First-principles data

compound & symmetry & case & method & remark & result & lab value \\
\hline
L12 FePd$_{3}$ & - & biaxial ε$_{∥}$ = +2.4%, (110) plane & MEAM (force field) & - & volume 14.6 Å³/atom & - \\
trigonal ordered AlSe$_{0.75}$S$_{0.25}$ & P3m1 & keeping the Ga$_{4}$Se$_{3}$S lattice & LDA & - & theoretical smallest direct gap 1.537 eV & - \\
trigonal GaInAsSb & P3m1 & biaxial ε$_{∥}$ = -0.75%, (0001) plane & PBE & - & lattice constant a 4.352 Å; lattice constant c 21.61 Å; density 5.358 g/cm³; mean distance to the nearest neighbour 2.631 Å; shortest distance from Sb to its first shell of neighbours 2.675 Å; longest distance from Sb to its first shell of neighbours 2.868 Å & - \\
tetragonal TiHfCN & P4/mmm & biaxial ε$_{∥}$ = -2%, (001) plane & PBEsol & without LO-TO splitting & highest zone-center phonon 628 cm-1 & - \\
CoAg3 & Pmm2 & +3% uniaxial strain along [100] & PET-OMat-S (machine-learned potential) & - & energy relative to the unstrained cell 4.470 meV/atom; uniaxial stress, positive in tension 2.751 GPa & - \\
monoclinic ordered Sn$_{0.25}$Si$_{0.75}$O$_{2}$ & C2 & +1% strain along [001], no Poisson relaxation & LDA & - & mean distance to the nearest neighbour 1.645 Å; shortest distance from Si to its first shell of neighbours 1.612 Å; longest distance from Si to its first shell of neighbours 1.630 Å & - \\
monoclinic Ga$_{3}$NPAs & Cm & - & PBEsol & - & shortest distance from Ga to its first shell of neighbours 1.955 Å; longest distance from Ga to its first shell of neighbours 2.431 Å & - \\
trigonal CaCd$_{2}$P$_{2}$ & P$\bar{3}$m1 & - & GW (G0W0@PBE) & - & theoretical band gap 1.44 eV & band gap = 1.58 eV (powder, photoluminescence) \\
CuPt-ordered InGaSb2 & R3m & +2% uniaxial strain along [0001], other dimensions held & PBE & - & mean distance to the nearest neighbour 2.764 Å; shortest distance from Sb to its first shell of neighbours 2.726 Å; longest distance from Sb to its first shell of neighbours 2.905 Å & - \\
orthorhombic ordered Sn$_{0.75}$Si$_{0.25}$O$_{2}$ & Cmmm & biaxial ε$_{∥}$ = +2%, (100) plane & rigid-ion Morse (force field) & - & energy relative to the unstrained cell 12.43 meV/atom; mean in-plane stress, positive in tension 8.727 GPa & - \\
trigonal SnSi$_{5}$C$_{6}$ & P3m1 & -2% uniaxial deformation along [1$\bar{1}$00] & PBEsol & doubtful: the gap is so narrow that the bands may be inverted & electron effective mass 0.41 m_e & - \\
hcp Li & P63/mmc & - & PBE+D3(BJ) & - & volume 18.9 Å³/atom & volume = 21.34 Å³/atom (78 K, diffraction) \\
tetragonal HfVN$_{2}$ & P4/mmm & ISPIN = 1 & WC & doubtful: it includes the strain energy of another functional's geometry & energy relative to the ferromagnetic start 18.07 meV per V atom & - \\
LaYTa2O8 & C2 & +0.75% biaxial strain in the (001) plane & SevenNet-0 (machine-learned potential) & - & energy relative to the unstrained cell 0.837 meV/atom; mean in-plane stress, positive in tension 1.283 GPa & - \\
cubic CSiO$_{4}$ & F$\bar{4}$3m & - & r2SCAN & - & lowest optical phonon at the zone centre (negative if imaginary) -222.0 cm⁻¹ & - \\
Sb2Ga2PAs3 & R3m & - & PBEsol & - & density of states within about 0.2 eV of the Fermi level 0.291 states/eV per atom & - \\
tetragonal neodymium oxybromide & P4/nmm & - & PBEsol & not the ground state & largest spin moment on one atom 2.863 μB & - \\
orthorhombic Mg$_{2}$ZnO$_{3}$ & Immm & biaxial ε$_{∥}$ = +4.5%, (001) plane & PBEsol & - & lattice constant a 3.131 Å; lattice constant b 4.419 Å; lattice constant c 8.773 Å; density 4.432 g/cm³; mean distance to the nearest neighbour 2.137 Å; shortest distance from Zn to its first shell of neighbours 2.159 Å & - \\
SiGe & Pmm2 & +0.8% biaxial strain in the (001) plane & PBE+SOC & - & theoretical band gap 0.41 eV & Si0.5Ge0.5 (alloy, amorphous): optical gap = 1.43 eV (film, hydrogenated a-Si,Ge:H, about 50 at.% Ge, magnetron sputtered, Tauc plot) \\
cubic RuNi$_{2}$Ga & Fm$\bar{3}$m & at 8 GPa & PBE & - & volume 12.1 Å³/atom & - \\
rhombohedral ScBiAl$_{2}$O$_{6}$ & R3 & - & GLLB-SC & - & theoretical smallest direct gap 5.232 eV & - \\
tetragonal NaYSi$_{2}$O$_{6}$ & P4/mmm & - & LDA & - & theoretical smallest direct gap 4.812 eV & - \\
TiMoTe4 & - & sheet & PBEsol & doubtful: it includes the strain energy of another functional's geometry & formation energy -0.33 eV/atom & - \\
HfSnSe$_{4}$ & - & 2D form, uniaxial Δa/a$_{0}$ = -2%, with a the shortest lattice vector & LDA & - & density of states within about 0.2 eV of the Fermi level 0.190 states/eV per atom & - \\
orthorhombic Ti$_{2}$Mo$_{2}$CN & Imm2 & biaxial ε$_{∥}$ = +1.6%, (100) plane & PET-OMat-S (machine-learned potential) & - & volume 12.9 Å³/atom & - \\
rhombohedral SnCdTe$_{2}$ & R3m & +3% shear deformation between [1$\bar{1}$00] and [11$\bar{2}$0] & optB88-vdW & - & energy relative to the unstrained cell 1.167 meV/atom; shear stress 0.333 GPa & - \\
orthorhombic boron nitride & Fmm2 & - & non-SCC DFTB+LJ (tight binding) & doubtful: it includes the strain energy of another functional's geometry & energy relative to the P63/mmc structure 3.22 meV/atom & - \\
hexagonal Ir$_{2}$Ni$_{2}$GeSi & P$\bar{6}$m2 & - & LDA & - & density of states within about 0.2 eV of the Fermi level 0.512 states/eV per atom & - \\
monoclinic RbKH$_{4}$N$_{2}$ & Pm & - & r2SCAN & - & electron effective mass 0.41 m_e & - \\
orthorhombic GaB$_{3}$N$_{2}$P$_{2}$ & Imm2 & - & PBE+D3(BJ) & - & mean electronic relative permittivity 7.598; long-wavelength refractive index (mean over directions) 2.756 & - \\
orthorhombic InGaTe$_{2}$H$_{2}$ & Pmm2 & - & PBEsol & - & volume 18.9 Å³/atom & - \\
CoWSi2 & P4/mmm & - & r2SCAN & - & density of states within about 0.2 eV of the Fermi level 0.578 states/eV per atom; mean Fermi velocity 4.768 10⁵ m/s & - \\